When unstrained BP (F-43m) is measured, the volume is 11.77 Å³/atom (diffraction). We ran GFN1-xTB (tight binding) on zinc-blende BP in F-43m (-3% biaxial strain in the (001) plane) and found that its average volume per atom is 11.5 Å³/atom.
When Ga2AlAs3 in Imm2, No. 44 (ε_biax = -0.8% in the (001) plane) is calculated with GGA-PBEsol, the average volume per atom is 22.8 Å³/atom.
We ran GGA-PBEsol on AuIn in Pm-3m and found that its average volume per atom is 20.0 Å³/atom.
When Ni4AlAs3 in P-6m2, No. 187 (ε_[0001] = -0.5%, uniaxial) is calculated with PET-MAD-S 1.6 (machine-learned potential), the average volume per atom is 13.9 Å³/atom.
We ran GGA-PBEsol on AgAlSSe in Cc and found that its average volume per atom is 22.3 Å³/atom.
We ran optB86b-vdW on In4Ga2AsSb5 in P3m1, No. 156 and found that its average volume per atom is 32.3 Å³/atom.
When SiSn in F-43m (+1% uniaxial strain along [111]) is calculated with PET-OMat-S (machine-learned potential), the average volume per atom is 28.2 Å³/atom.
When WMoN2 in P-6m2 is calculated with GGA-PBE, the average volume per atom is 10.1 Å³/atom.
When CdZnSeS in I2_12_12_1, No. 24 is calculated with MACE-MPA-0 (machine-learned potential), the average volume per atom is 24.9 Å³/atom.
We ran MEAM (force field) on MnFe2Ni9 in P4/mmm (+1.6% biaxial strain in the (001) plane) and found that its average volume per atom is 11.4 Å³/atom.
Experiment gives unstrained BeO (P63mc) a volume of 6.90 Å³/atom (diffraction). When wurtzite BeO (ε_biax = -1% in the (0001) plane) is calculated with MACE-MPA-0 (machine-learned potential), the average volume per atom is 7.0 Å³/atom.
Experimentally, HfO2 (P21/c) has a volume of 11.53 Å³/atom (diffraction). When anatase HfO2 is calculated with SCAN, the average volume per atom is 13.7 Å³/atom.